Within DFT (r2SCAN), intermetallic FeCo3 (space group Pm-3m, no. 221) is found to have an electrons per atom (filled shells, Fe 3d) of 6.7, a band centre from the Fermi level (filled shells, Fe 3d) of -2.99 eV, an electrons per atom (filled shells, Co 3d) of 7.8 and a band centre from the Fermi level (filled shells, Co 3d) of -2.72 eV. C4H6CdClN3O3S (space group P-1, no. 2) was studied in r²SCAN+rVV10, where its volume equals 11 Å³ per atom. In experiments on it, the volume is 10.72 Å³/atom (100 K, diffraction). Within r²SCAN+rVV10, La3N2Cl3 (space group Cmcm, no. 63) is found to have an energy above hull of 39 meV/atom, a cohesive energy of 5.60 eV/atom and a density of 5.13 g/cm³. Within DFT (r2SCAN), intermetallic HfMoAg (space group P4/nmm, no. 129) is found to have a bulk modulus of 163 GPa. Within DFT (r2SCAN), intermetallic Er5Pt4 (space group Pnma, no. 62) is found to have a states at the Fermi level per eV per atom of its element (Er 5d) of 0.73 and a states at the Fermi level per eV per atom of its element (Pt 5d) of 0.13. rubidium sodium silver chloride (RbNaAgCl3) (space group P21/m, no. 11) was studied in r²SCAN+rVV10, where its electron mass (along b) equals 0.49 m_e, its electron mass (at 4° from [10−1]) equals 0.70 m_e and its electron mass (at 12° from [101]) equals 0.75 m_e. radium lead arsenide (RaPb2As2) (space group R-3m, no. 166) was studied in r²SCAN+rVV10, where its band centre from the valence band top (filled shells, As 4p) equals -2.23 eV. Within DFT (r2SCAN), intermetallic Cr2NiIr (space group P4/mmm, no. 123) is found to have a mean Bader charge (Cr) of 0.79 e, a mean Bader charge (Ni) of -0.33 e and a mean Bader charge (Ir) of -1.24 e. Within DFT (r2SCAN), intermetallic Zr5FePt2 (space group Pbam, no. 55) is found to have a states at Fermi level with spin-orbit coupling of 0.90 per eV per atom and a cohesive energy with spin-orbit coupling of 5.94 eV/atom. AuAsOSe (space group P21) was studied in DFT (r2SCAN), where its formation energy equals -0.5 eV per atom. xenotime-type lutetium arsenate was studied in DFT (r2SCAN), where its mean Bader basin volume (Lu) equals 11.3 Å³, its mean Bader basin volume (As) equals 7.6 Å³ and its mean Bader basin volume (O) equals 14.1 Å³. FeTe3O7Cl (space group P21/c, no. 14) was studied in r²SCAN+U+rVV10, where its elastic constant (C11) equals 47.1 GPa, its elastic constant (C12) equals 28.0 GPa, its elastic constant (C13) equals 24.9 GPa, its elastic constant (C22) equals 93.2 GPa, its elastic constant (C23) equals 26.6 GPa and its elastic constant (C33) equals 71.8 GPa. Within r²SCAN+rVV10, rubidium neodymium oxide (Rb5NdO4) (space group Pmmn, no. 59) is found to have a volume of 25 Å³ per atom. Within DFT (r2SCAN), intermetallic MgRhIrZn (space group F-43m, no. 216) is found to have a states at the Fermi level of 0.58 per eV per atom. intermetallic Pd8Pt2In (space group C2/m, no. 12) was studied in DFT (r2SCAN), where its plasma frequency equals 3.98 eV, its rms Fermi velocity equals 2.68 ×10⁵ m/s, its resistivity times mean free path equals 10.4 ×10⁻¹⁶ Ω m², its lowest plasma frequency equals 3.74 eV, its highest plasma frequency equals 4.24 eV and its resistivity times mean free path along best axis equals 9.07 ×10⁻¹⁶ Ω m². Within DFT (r2SCAN), intermetallic NiPtGa (space group C2/m, no. 12) is found to have a formation energy of -0.5 eV per atom. Within DFT (r2SCAN), calcium palladium germanide (CaPd4Ge2) (space group P42/mnm, no. 136) is found to have an interband ε2 (3 eV) of 8.2 and an interband ε2 (5 eV) of 5.2. Within DFT (r2SCAN), intermetallic Ti3TaMn8 (space group P3m1, no. 156) is found to have a resistivity times mean free path along worst axis of 65.0 ×10⁻¹⁶ Ω m². Within DFT (r2SCAN), Hf5Sb (space group C2/m) is found to have a mean Bader basin volume (Hf) of 20.5 Å³ and a mean Bader basin volume (Sb) of 29.3 Å³. LaTiPO (space group P4/nmm) was studied in DFT (r2SCAN), where its colour CIELAB (L*) equals 52, its colour CIELAB (a*) equals 3, its colour CIELAB (b*) equals -10 and its colour CIELAB (C*) equals 10. lanthanum yttrium selenide (LaY2Se3) (space group Immm, no. 71) was studied in r²SCAN+rVV10, where its volume equals 25 Å³ per atom. intermetallic NbCoNiGa (space group F-43m, no. 216) was studied in DFT (r2SCAN), where its calculated band gap equals 0.0 eV. Within DFT (r2SCAN), YbNaP2S6 (space group P-1, no. 2) is found to have a nearest neighbours (P–S) of 2.01 Å, a nearest neighbours (Yb–S) of 2.77 Å and a nearest neighbours (Na–S) of 2.87 Å. cesium lutetium arsenide (Cs3LuAs2) (space group Ibam, no. 72) was studied in r²SCAN+rVV10 shifted to the HSE06 gap, where its refractive index at 589 nm (along a) equals 2.96, its refractive index at 589 nm (along b) equals 2.81 and its refractive index at 589 nm (along c) equals 2.78.